DFT results

HISS run on Ge2S3 (R-3) finished: computed band-gap energy = 1.02 eV
r2SCAN+D3(BJ)-ATM run on CdF2 (P3m1, no. 156) finished: mean atomic volume = 13.5 Å³/atom; vs experimental value: CdF2 (Fm-3m): volume 13.03 Å³/atom (diffraction)
PET-MAD-S 1.6 (machine-learned potential) run on GaZr2C (R-3m, no. 166) finished: Voigt–Reuss–Hill shear modulus = 82.22 GPa, modulus of elasticity (Hill average) = 202.9 GPa, single-crystal elastic constant C11 = 268.9 GPa, single-crystal elastic constant C12 = 56.21 GPa, single-crystal elastic constant C13 = 58.67 GPa, single-crystal elastic constant C33 = 257.9 GPa
evGW0@r2SCAN run on Cs3Bi2Br9 (P-3m1), +3% biaxial strain in the (0001) plane finished: computed minimum direct band gap = 4.370 eV; vs experimental value: Cs3Bi2Br9 (P-3m1): band gap 2.56 eV (undoped)
r2SCAN run on RuCs2Cl6 (Fm-3m, no. 225) finished: magnetic moment per atom = 0.22 Bohr magnetons per atom
AM05 run on 2H-CuYO2, [11-20]–[1-100] shear strain: +3.6% finished: energy difference ΔE with respect to the unstrained lattice = 3.641 meV per atom, tangential stress = 2.117 GPa
HSE06 run on La2Ni3Ge (R-3m) (remark: doubtful: it relaxed to a cell whose proportions differ from the given one's by over 8%) finished: formation energy per atom = -0.39 eV/atom
MEAM (force field) run on L10 PtV, +2% [001] uniaxial strain finished: frequency of the lowest Γ-point optical mode (negative values denote imaginary frequencies) = 188.2 cm⁻¹